DFT results

LiTiRuSb (F-43m) by r²SCAN -> ΔE_f -0.63 eV/atom
Tm6InSn (Fm-3m) by r²SCAN -> density ρ 9.63 g/cm3, DOS at the Fermi level 1.05 per eV per atom
Cs2KYCl6 (Fm-3m) by GW (G0W0@r2SCAN) -> calculated band gap 8.38 eV
α-NiS (P63/mmc), no spin by r²SCAN -> ΔE_f -0.35 eV/atom [measured: NiS (NiAs type, P63/mmc): formation enthalpy = -92.8 kJ/mol (298 K)]
Ca4VO5 (R-3m) by r2SCAN+U -> ΔE_f -3.05 eV/atom
V7Ir9 (I4/mmm) by PBE -> net magnetic moment μ 0.10 Bohr magnetons per atom
NaAlTe2 (P-4m2) by r2SCAN+rVV10 -> density ρ 3.76 g/cm3, E_coh 3.21 eV/atom
LuZrSb (I4/mmm) by r²SCAN -> net magnetic moment μ 0.04 Bohr magnetons per atom
AuPS4 (P4_2/mcm) by r²SCAN -> V/N 32.4 A^3/atom [measured: AuPS4 (P-1): volume = 26.50 Å³/atom (diffraction)]
ordered VBr0.5Cl1.5 (R-3m) by r²SCAN -> net magnetic moment μ 0.00 Bohr magnetons per atom
SiHI2F (P21/m) by r2SCAN+D4 -> V/N 29.8 A^3/atom
Hf2Ni7 (C2/m) by PBE -> V/N 12.8 A^3/atom